Neutral antisite In on the Sc sublattice (In<sub>Sc</sub>) (site 4 of 4) in YSc<sub>4</sub>InN<sub>6</sub> (space group P3m1, #156) (periodic cell with 36 atoms) was studied in HISS+SOC, where its calculated largest energy gap near the Fermi level equals 2.266 eV and its calculated highest occupied to lowest unoccupied eigenvalue gap equals 2.266 eV. Within HSE06+D3(BJ), SnPt<sub>3</sub>S<sub>4</sub>Se<sub>4</sub> (space group P3m1, #156) is found to have a calculated largest energy gap near the Fermi level of 0.383 eV and a calculated highest occupied to lowest unoccupied eigenvalue gap of 0.383 eV. Within DFT-HSE06, a neutral As vacancy (site 2 of 2) in InGaAs2 (space group Pmc21) (32-atom cell) is found to have a calculated largest energy gap near the Fermi level of 0.868 eV and a calculated highest occupied to lowest unoccupied eigenvalue gap of 0.000 eV. In the lab, Ga0.5In0.5As (alloy, F-43m) shows a band gap of 0.72 eV (polycrystal, 300 K, direct, n = 5e16 to 2.5e18 cm-3, photoconductivity). Ge substituting for Ga in chalcopyrite CuGaTe2 (space group I-42d) (1 in 8) was studied in DFT-HSE06, where its calculated largest energy gap near the Fermi level equals 0.258 eV and its calculated highest occupied to lowest unoccupied eigenvalue gap equals 0.000 eV. Measurements on undoped CuGaTe2 (I-42d) find a band gap of 1.2 eV. A substitutional As impurity at the Se site (As<sub>Se</sub>) (site 1 of 3) in Cd<sub>7</sub>ZnS<sub>5</sub>Se<sub>3</sub> (space group P3m1, #156) (on 1 of 9 sublattice sites) was studied in DFT-r2SCAN, where its calculated largest energy gap near the Fermi level equals 0.842 eV and its calculated highest occupied to lowest unoccupied eigenvalue gap equals 0.000 eV. Within DFT-HSE06, K<sub>2</sub>Cu<sub>3</sub>Se<sub>4</sub>O<sub>12</sub> (space group P-1, #2) (remark: doubtful) is found to have a calculated largest energy gap near the Fermi level of 3.259 eV. Within r2SCAN-L, KIBr<sub>2</sub> (space group R-3m, #166) is found to have a calculated largest energy gap near the Fermi level of 1.906 eV and a calculated highest occupied to lowest unoccupied eigenvalue gap of 1.906 eV. The point defect N_O in B1 Cl2 Cs1 O3 Zn2 (space group R32) (1 out of 12) was studied in DFT-HSE06 (remark: doubtful), where its calculated largest energy gap near the Fermi level equals 3.088 eV. γ-Ba<sub>4</sub>Ta<sub>2</sub>O<sub>9</sub> (space group P6<sub>3</sub>/m, #176) was studied in DFT-r2SCAN, where its calculated largest energy gap near the Fermi level equals 4.579 eV and its calculated highest occupied to lowest unoccupied eigenvalue gap equals 4.579 eV. Within PBE0, Ti substituting for W in 2H-WTe2 (space group P63/mmc) (5.56% Ti) (remark: doubtful) is found to have a calculated largest energy gap near the Fermi level of 0.972 eV, a calculated highest occupied to lowest unoccupied eigenvalue gap of 0.972 eV and a cell spin magnetic moment of 2 μB. In experiments on WTe2 (1T', 6-layer polytype), the band gap is 0.06 eV (quantum spin Hall monolayer on bilayer graphene/6H-SiC, ARPES). A substitutional Ge impurity at the In site (Ge<sub>In</sub>) (site 4 of 4) in In<sub>4</sub>Se<sub>3</sub>S (space group Pmm2, #25) (on 1 of 16 sublattice sites) was studied in RS-DDH (remark: doubtful), where its calculated largest energy gap near the Fermi level equals 0.238 eV, its cell spin magnetic moment equals 0.500 μB and its largest local magnetic moment (spin contribution) equals 0.076 μB. A neutral Pd monovacancy (V<sub>Pd</sub>) in Rb<sub>2</sub>PdF<sub>3</sub>Br (space group Amm2, #38) (periodic cell with 28 atoms) was studied in DFT-HSE06, where its calculated largest energy gap near the Fermi level equals 1.617 eV, its calculated highest occupied to lowest unoccupied eigenvalue gap equals 1.236 eV, its cell spin magnetic moment equals 2 μB and its largest local magnetic moment (spin contribution) equals 0.515 μB. A neutral Se monovacancy (V<sub>Se</sub>) (site 5 of 5) in Pb<sub>4</sub>Sn<sub>2</sub>Se<sub>5</sub>Te (space group P3m1, #156) (periodic cell with 36 atoms) was studied in AK13 (remark: doubtful), where its calculated largest energy gap near the Fermi level equals 0.543 eV. Within DFT-HSE06, Cd4HgZnTe6 (space group R3) is found to have a calculated largest energy gap near the Fermi level of 1.260 eV and a calculated highest occupied to lowest unoccupied eigenvalue gap of 1.260 eV. A neutral Se vacancy (next to 2 Cd and 2 Mg) in MgCd4S3Se2 (space group P1) (30-atom cell) was studied in DFT-HSE06, where its calculated largest energy gap near the Fermi level equals 2.121 eV and its calculated highest occupied to lowest unoccupied eigenvalue gap equals 2.121 eV. A neutral Li vacancy (site 1 of 2) in Li2AgInCl6 (space group R3) (30-atom cell) was studied in DFT-HSE06, where its calculated largest energy gap near the Fermi level equals 3.117 eV, its calculated highest occupied to lowest unoccupied eigenvalue gap equals 0.163 eV, its cell spin magnetic moment equals 1 μB and its largest local magnetic moment (spin contribution) equals 0.352 μB. In3Ga2AlSb6 (space group P-4m2) was studied in r2SCAN0, where its calculated largest energy gap near the Fermi level equals 1.507 eV and its calculated highest occupied to lowest unoccupied eigenvalue gap equals 1.507 eV. Within evGW0@r2SCAN, neutral antisite P on the Al sublattice (P<sub>Al</sub>) (site 2 of 2) in Ga<sub>4</sub>Al<sub>2</sub>N<sub>5</sub>P (space group R3, #146) (periodic cell with 24 atoms) is found to have a calculated largest energy gap near the Fermi level of 1.485 eV and a calculated highest occupied to lowest unoccupied eigenvalue gap of 1.485 eV. Within DFT-r2SCAN, Sr2ScTaO6 (space group C2/m) is found to have a calculated largest energy gap near the Fermi level of 3.941 eV and a calculated highest occupied to lowest unoccupied eigenvalue gap of 3.941 eV. Within DFT-PBEsol, a 2D slab of ScSe<sub>2</sub> is found to have a calculated largest energy gap near the Fermi level of 1.550 eV and a calculated highest occupied to lowest unoccupied eigenvalue gap of 1.550 eV. Within DFT-HSE06, a 2D slab of YBiO<sub>2</sub>I<sub>2</sub> is found to have a calculated largest energy gap near the Fermi level of 2.671 eV and a calculated highest occupied to lowest unoccupied eigenvalue gap of 2.671 eV. A substitutional Sb impurity at the P site (Sb<sub>P</sub>) in Ag<sub>5</sub>PO<sub>4</sub>Te (space group P4/nmm, #129) (on 1 of 4 sublattice sites) was studied in DD-RSH-CAM, where its calculated largest energy gap near the Fermi level equals 1.557 eV and its calculated highest occupied to lowest unoccupied eigenvalue gap equals 1.557 eV. A neutral O monovacancy (V<sub>O</sub>) (4-fold site) in CaSn<sub>2</sub>O<sub>5</sub> (space group Cmcm, #63) (periodic cell with 48 atoms) was studied in DFT-HSE06, where its calculated largest energy gap near the Fermi level equals 1.645 eV and its calculated highest occupied to lowest unoccupied eigenvalue gap equals 1.331 eV. Within DFT-HSE06, BaMgPF (space group P4/nmm) is found to have a calculated largest energy gap near the Fermi level of 2.457 eV and a calculated highest occupied to lowest unoccupied eigenvalue gap of 2.457 eV. Cd<sub>2</sub>SSe (space group Pm, #6) was studied in DFT-PBEsol, where its calculated largest energy gap near the Fermi level equals 0.608 eV and its calculated highest occupied to lowest unoccupied eigenvalue gap equals 0.608 eV. Within DFT-HSE06, a substitutional In impurity at the Sr site (In<sub>Sr</sub>) in distrontium stannate (space group Cmce, #64) (on 1 of 8 sublattice sites) is found to have a calculated largest energy gap near the Fermi level of 2.049 eV, a calculated highest occupied to lowest unoccupied eigenvalue gap of 0.927 eV, a cell spin magnetic moment of 1 μB and a largest local magnetic moment (spin contribution) of 0.177 μB. In experiments on undoped Sr2SnO4 (Cmce), the optical gap is 4.6 eV (roughly, at an unstated temperature, by optical absorption). Within DFT-HSE06, a substitutional S impurity at the P site (S<sub>P</sub>) (site 1 of 2) in YPSe (space group Cm, #8) (on 1 of 10 sublattice sites) is found to have a calculated largest energy gap near the Fermi level of 0.285 eV and a calculated highest occupied to lowest unoccupied eigenvalue gap of 0.000 eV. A substitutional Si impurity at the O site (Si<sub>O</sub>) in barium tungsten oxide (space group C2/c, #15) (on 1 of 16 sublattice sites) was studied in r2SCAN+rVV10, where its calculated largest energy gap near the Fermi level equals 1.761 eV and its calculated highest occupied to lowest unoccupied eigenvalue gap equals 1.274 eV. A substitutional W impurity at the Zn site (W<sub>Zn</sub>) in zinc telluride (space group P6<sub>4</sub>22, #181) (on 1 of 12 sublattice sites) was studied in DFT-HSE06, where its calculated largest energy gap near the Fermi level equals 0.591 eV, its calculated highest occupied to lowest unoccupied eigenvalue gap equals 0.591 eV, its cell spin magnetic moment equals 4 μB and its largest local magnetic moment (spin contribution) equals 2.780 μB. Experiment gives undoped ZnTe (cubic, F-43m) a band gap of 2.26 eV (300 K). A neutral Te-on-Mo antisite (next to 5 S and 1 Te) in WMoS3Te (space group Pm) (24-atom cell) was studied in HSE06+D3(BJ), where its calculated largest energy gap near the Fermi level equals 0.412 eV and its calculated highest occupied to lowest unoccupied eigenvalue gap equals 0.344 eV. Within DFT-HSE06, neutral antisite Cd on the Zn sublattice (Cd<sub>Zn</sub>) in Mg<sub>2</sub>CdZnO<sub>4</sub> (space group Cm, #8) (periodic cell with 32 atoms) is found to have a calculated largest energy gap near the Fermi level of 2.635 eV and a calculated highest occupied to lowest unoccupied eigenvalue gap of 2.635 eV. A substitutional Ru impurity at the Ag site (Ru<sub>Ag</sub>) in silver aluminum disulfide (space group P3m1, #156) (on 1 of 9 sublattice sites) was studied in HSE12 (remark: doubtful), where its calculated largest energy gap near the Fermi level equals 2.369 eV. In the lab, undoped AgAlS2 (I-42d) shows a band gap of 3.13 eV (single crystal, room-temperature gap).